Computed values

Compound & Space group & Method & Enthalpy of formation [eV per atom] & measured \\
\hline
Sb$_2$S & P$\bar{3}$m1 & vdW-DF-cx & -0.13 & - \\
RaSiN$_2$ & Cmce & r²SCAN & -1.26 & - \\
AlI3 & C2/m & r²SCAN & -0.77 & AlI3 (P21/c): formation enthalpy -315 kJ/mol (298 K) \\
OsNbTa$_2$ & Fm$\bar{3}$m & r²SCAN & -0.36 & - \\
Bi3SbS6 & P21/m & r2SCAN+rVV10 & -0.42 & - \\
HfCo2B2 & I4/mmm & r²SCAN & -0.63 & - \\
MnP-type PtGe & Pnma & r²SCAN & -0.47 & formation enthalpy -90.79 kJ/mol (direct synthesis calorimetry) \\
ScHo$_3$O$_6$ & R$\bar{3}$ & r²SCAN & -3.93 & - \\
ZrCo2Si2 & I4/mmm & r²SCAN & -0.74 & - \\
MoYO$_3$ & Pnma & r2SCANh & -2.86 & - \\
AlCuTa & Amm2 & r²SCAN & -0.29 & - \\
HfCeSrBaO$_6$ & P$\bar{1}$ & r²SCAN & -3.51 & - \\
Pd$_2$Li$_3$H$_4$ & C2/m & r²SCAN & -0.39 & - \\
TiSc$_3$O$_6$ & R3 & r²SCAN & -3.63 & - \\
Ga$_2$Ta$_5$C$_3$ & R$\bar{3}$m & r²SCAN & -0.61 & - \\
Li4Fe3GaO8 & R-3m & r²SCAN & -1.94 & - \\